Simulation summary

Formula	Space group	Case	experiment	Functional	Theoretical smallest direct gap [eV]
CH7N7O4	Pc, #7	+1.2% biaxial strain in the (001) plane	-	r²SCAN0	4.834
N	P21, #4	at 3 GPa	N2 (Pa-3): optical gap = 8.5 eV (film, 6 K, VUV absorption)	B1WC	8.552